Calculated properties

| Formula | Space group | System | experimental value | Method | Remark | Result |
|---|---|---|---|---|---|---|
| GaBNP | P3m1 | under an applied pressure of 5 GPa | - | GGA-PBE | without LO-TO splitting | highest-frequency Γ mode without LO–TO splitting 887 cm^-1 |
| PbRuO3 | Pm-3m | - | - | LDA (VWN) | - | net spin moment 0.22 μ_B/atom |
| MgAlCH | P4/mmm | ε_[110] = +1.5%, uniaxial | - | PBE+D3 | - | mean density of states in a window of roughly ±0.2 eV centred on E_F 0.105 states/eV per atom; total energy per atom referenced to zero strain 0.900 meV/atom; uniaxial tensile stress (negative in compression) 2.123 GPa |
| beta-FeB | - | nonmagnetic calculation | - | r²SCAN | doubtful: it includes the strain energy of another functional's geometry | relative energy vs. the run started from ferromagnetic order 325.9 meV per Fe atom |
| PbSnSSe | R3m | strained +2.25% in shear between [1-100] and [0001] | - | PET-OMat-S (machine-learned potential) | - | total energy per atom referenced to zero strain 1.218 meV/atom; σ_shear 0.693 GPa |
| YZnIn | Imma | - | - | GGA-PBEsol | without LO-TO splitting | highest-frequency Γ mode without LO–TO splitting 228 cm^-1 |
| RuRhCo2 | P3m1 | +1.5% biaxial strain parallel to (0001), zero out-of-plane strain | - | GGA-PBE | - | mean density of states in a window of roughly ±0.2 eV centred on E_F 1.085 states/eV per atom; average Fermi velocity 3.519 10⁵ m/s; spin polarisation near the Fermi level -12.23 %; largest single-site spin moment (m_max) 1.804 Bohr magnetons |
| β-MnO2 | P42/mnm | strained +4.5% in shear between [100] and [001] | - | SevenNet-l3i5 (machine-learned potential) | - | total energy per atom referenced to zero strain 5.500 meV/atom; σ_shear 4.053 GPa |
| epsilon-TaN | P-62m | - | volume = 11.34 Å³/atom (diffraction) | MACE-MPA-0 (machine-learned potential) | - | mean atomic volume 11.2 A^3/atom |
| ordered BaZr0.5Ti0.5O3 | P4/mmm | - | - | LDA | doubtful | electron effective mass m* 0.65 m_0 |
| Ti2VSnSe8 | P-3m1 | -3.6% biaxial strain in the (0001) plane | - | r²SCAN | - | net spin moment 0.09 μ_B/atom |
| β-Y2Si2O7 | C2/m | - | - | GGA-PBE | - | softest optical mode frequency at q = 0 (negative if unstable) 109.9 cm^-1 |
| AgScO2 | P4/mmm | - | - | LDA | doubtful | mean density of states in a window of roughly ±0.2 eV centred on E_F 0.393 states/eV per atom |
| GaIn2P2As | P3m1 | - | - | GGA-PBE | - | formation energy from the elements -0.29 eV atom⁻¹ |
| weberite-type Na2NiAlF7 | - | - | - | r²SCAN | doubtful | hole effective mass m_h* harmonically averaged over directions 8.117 m_0 |
| Ni5Al3 | Cmmm | at the lattice parameters of Ni5Ga3 | - | GGA-PBEsol | - | average distance from each atom to its closest neighbor 2.440 angstrom; mean bond length between the Al site and its 12 nearest neighbours 2.547 angstrom |
| NaZn2 | P6/mmm | at 16 GPa | - | r²SCAN | - | mean atomic volume 14.3 A^3/atom |
| rock-salt KCl | - | under an applied pressure of 2 GPa | KCl (Fm-3m) at ambient pressure: band gap = 8.4 eV (direct) | GW (G0W0@PBE) | - | computed VBM–CBM gap 8.35 eV |
| GeSi11 | R3 | - | - | GFN1-xTB (tight binding) | - | bulk modulus B_0 82 GPa |
| Hg6S5Se | P3m1 | - | - | PET-MAD-S 1.6 (machine-learned potential) | - | bulk modulus B_0 53 GPa |
| CuPt-ordered In0.5Ga0.5Sb | - | - | - | PET-OMAD-S (machine-learned potential) | - | transverse sound velocity v_t of the polycrystalline aggregate 2.019 km s⁻¹; elastic Debye temperature θ_D 211.8 K |
| Al2B4N3P3 | Amm2 | - | - | LDA | - | mean atomic volume 13.3 A^3/atom |
| ordered InAl0.5Ga0.5O3 | Cm | - | - | GGA-PBEsol | - | computed lowest direct bandgap 2.085 eV |
| Ge3S2Te | I4/mmm | - | - | LDA | - | formation energy from the elements -0.18 eV atom⁻¹ |
| Na3Y3Se5S | Cm | - | - | r²SCAN | - | smallest first-neighbour distance of sodium 2.989 angstrom; maximum first-shell Na–neighbour separation r_max 3.069 angstrom |
| ordered Sn0.125Si0.375Ge0.5 | I-42m | - | - | r²SCAN | - | mean atomic volume 22.9 A^3/atom |
| In5Al2P2As5 | R3m | - | - | MACE-MPA-0 (machine-learned potential) | - | formation energy from the elements -0.29 eV atom⁻¹ |
| Cs4Cu6Te5 | P31m | biaxially strained by +1.6% in the (11-20) plane | - | GGA-PBE | - | mean atomic volume 41.4 A^3/atom |
| PbSiSb2 | R3m | under an applied pressure of 4 GPa | - | rev-vdW-DF2 | - | average Fermi velocity 8.660 10⁵ m/s |
| PdNi3Ge2Si2 | Pm | biaxially strained by +2.4% in the (100) plane | - | LDA | - | mean density of states in a window of roughly ±0.2 eV centred on E_F 0.315 states/eV per atom; average in-plane normal stress (+ tensile, − compressive) 4.880 GPa |
| cubic perovskite CaRuO3 | - | - | - | GGA-PBE | not the ground state | net spin moment 0.41 μ_B/atom |
| Sb2O3 | Fd-3m | +1% biaxial strain in the (001) plane, other dimensions held | - | r²SCAN+D3(BJ) | - | electron effective mass m* 0.58 m_0 |